Within RPBE, Ir2CoNiSi4 [Pm] (remark: doubtful) is found to have a density of electronic states g(E) within roughly 0.2 eV on either side of the Fermi level of 0.254 states/eV per atom.
Within PBEsol, intermetallic Cu3Ni [I4/mmm] (+2% uniaxial strain along [100]) (remark: doubtful: the average over energy may be far from the value at the Fermi level itself, and can even change the other way) is found to have a density of electronic states g(E) within roughly 0.2 eV on either side of the Fermi level of 0.448 states/eV per atom.
Within LDA, intermetallic TaW4Mo3 [Cmmm] is found to have a density of electronic states g(E) within roughly 0.2 eV on either side of the Fermi level of 0.474 states/eV per atom.
Within GFN1-xTB (tight binding), Si3CGe2 [P3m1] (-1.5% biaxial strain in the (0001) plane) is found to have a density of electronic states g(E) within roughly 0.2 eV on either side of the Fermi level of 0.106 states/eV per atom, a ΔE vs. the undeformed cell of 4.562 meV atom⁻¹ and an average in-plane stress (tensile positive) of -2.539 GPa.
boron arsenide (BAs) [P6_3/mmc] was studied in PBEsol+SOC, where its density of electronic states g(E) within roughly 0.2 eV on either side of the Fermi level equals 0.304 states/eV per atom and its average Fermi velocity equals 11.28 10⁵ m/s.
Within PBEsol, intermetallic MnPt2Al [Fm-3m] is found to have a density of electronic states g(E) within roughly 0.2 eV on either side of the Fermi level of 0.499 states/eV per atom, an average Fermi velocity of 6.302 10⁵ m/s, a degree of spin polarisation around E_F of -18.11 % and a largest local spin magnetic moment μ_spin of 3.594 μB.
Zr3Nb3C4 (zirconium niobium carbide) [P3m1] (at 5 GPa) was studied in PBE, where its density of electronic states g(E) within roughly 0.2 eV on either side of the Fermi level equals 0.507 states/eV per atom.
TiNiSi4 (titanium nickel silicide) [Amm2] was studied in PBE, where its density of electronic states g(E) within roughly 0.2 eV on either side of the Fermi level equals 0.556 states/eV per atom.
Within PBEsol, ScAuGe (scandium gold germanide) [P6_3mc] (remark: doubtful) is found to have a density of electronic states g(E) within roughly 0.2 eV on either side of the Fermi level of 0.187 states/eV per atom.
intermetallic NiCu5Al2 [R-3m] was studied in BLYP, where its density of electronic states g(E) within roughly 0.2 eV on either side of the Fermi level equals 0.344 states/eV per atom.
intermetallic AgAl [R-3m] (+2.4% uniaxial strain along [0001], other dimensions held) was studied in PBE, where its density of electronic states g(E) within roughly 0.2 eV on either side of the Fermi level equals 0.338 states/eV per atom, its average Fermi velocity equals 10.25 10⁵ m/s, its ΔE vs. the undeformed cell equals 5.203 meV atom⁻¹ and its uniaxial normal stress (compression negative) equals 3.849 GPa.
intermetallic CoAu3AgCd3 [P4mm] (-0.8% uniaxial strain along [001]) was studied in PBEsol, where its density of electronic states g(E) within roughly 0.2 eV on either side of the Fermi level equals 0.561 states/eV per atom, its degree of spin polarisation around E_F equals -49.12 % and its largest local spin magnetic moment μ_spin equals 1.520 μB.
HfMoC2 (hafnium molybdenum carbide) [P4/mmm] was studied in PBEsol, where its density of electronic states g(E) within roughly 0.2 eV on either side of the Fermi level equals 0.398 states/eV per atom and its average Fermi velocity equals 6.699 10⁵ m/s.
tetragonal CoLa2O4 [I4/mmm] (-2% uniaxial strain along [100]) was studied in PBE, where its density of electronic states g(E) within roughly 0.2 eV on either side of the Fermi level equals 0.412 states/eV per atom, its degree of spin polarisation around E_F equals -62.87 % and its largest local spin magnetic moment μ_spin equals 1.738 μB. When unstrained CoLa2O4 (phase not stated) is measured, the ordered moment is 2.9 μB (single crystal, for Co, same in both magnetic phases, not corrected for zero-point reduction, neutron diffraction).
Within PBEsol, intermetallic AgCuAl3 [P2/m] (+0.5% uniaxial strain along [100]) is found to have a density of electronic states g(E) within roughly 0.2 eV on either side of the Fermi level of 0.272 states/eV per atom, a ΔE vs. the undeformed cell of 0.164 meV atom⁻¹ and a uniaxial normal stress (compression negative) of 0.643 GPa.
perovskite PdCaH3 was studied in LDA, where its density of electronic states g(E) within roughly 0.2 eV on either side of the Fermi level equals 0.138 states/eV per atom.
Within WC, calcium disilicide (CaSi2) [P6/mmm] (on the lattice of BaSi2) is found to have a density of electronic states g(E) within roughly 0.2 eV on either side of the Fermi level of 0.565 states/eV per atom and an average Fermi velocity of 7.220 10⁵ m/s.
Within PBE, tetragonal ZnNi (+3% uniaxial strain along [100]) is found to have a density of electronic states g(E) within roughly 0.2 eV on either side of the Fermi level of 0.326 states/eV per atom.
gold (Au) was studied in PBE, where its density of electronic states g(E) within roughly 0.2 eV on either side of the Fermi level equals 0.281 states/eV per atom, its average Fermi velocity equals 13.47 10⁵ m/s, its G_VRH equals 20.66 GPa, its Young's modulus (Voigt–Reuss–Hill average) equals 59.22 GPa, its C11 equals 163.0 GPa and its C12 equals 139.3 GPa. As measured, it has a shear modulus of 27 GPa, a Young's modulus of 77 GPa (293 K), a C11 of 190 GPa and a C12 of 163 GPa (fcc, 298 K).
MnZn [Pm-3m] was studied in PBEsol, where its density of electronic states g(E) within roughly 0.2 eV on either side of the Fermi level equals 0.511 states/eV per atom, its average Fermi velocity equals 3.078 10⁵ m/s, its degree of spin polarisation around E_F equals -49.76 % and its largest local spin magnetic moment μ_spin equals 2.798 μB. When Mn0.50Zn0.50 (alloy, β1, CsCl type, Pm-3m) is measured, the ordered moment is 3.4 μB (for Mn, canted, total Mn moment, neutron diffraction).
Within LDA, 1T-tantalum disulfide (+0.5% uniaxial strain along [1-100]) is found to have a density of electronic states g(E) within roughly 0.2 eV on either side of the Fermi level of 0.480 states/eV per atom, an average Fermi velocity of 5.473 10⁵ m/s, a ΔE vs. the undeformed cell of 0.312 meV atom⁻¹ and a uniaxial normal stress (compression negative) of 0.916 GPa.
PdNiGe2 (palladium nickel germanide) [Pmn2_1] (+0.5% uniaxial strain along [100]) was studied in PBE, where its density of electronic states g(E) within roughly 0.2 eV on either side of the Fermi level equals 0.290 states/eV per atom, its ΔE vs. the undeformed cell equals 0.024 meV atom⁻¹ and its uniaxial normal stress (compression negative) equals 0.257 GPa.
NbWSi4 (niobium tungsten silicide) [C2/m] (-3% biaxial strain in the (001) plane) was studied in r²SCAN, where its density of electronic states g(E) within roughly 0.2 eV on either side of the Fermi level equals 0.254 states/eV per atom, its ΔE vs. the undeformed cell equals 37.21 meV atom⁻¹ and its average in-plane stress (tensile positive) equals -14.54 GPa.
Within PBEsol, ordered NiGe0.5Si0.5 [P2_1/m] (+2.4% uniaxial strain along [100]) is found to have a density of electronic states g(E) within roughly 0.2 eV on either side of the Fermi level of 0.301 states/eV per atom and a uniaxial normal stress (compression negative) of 3.822 GPa.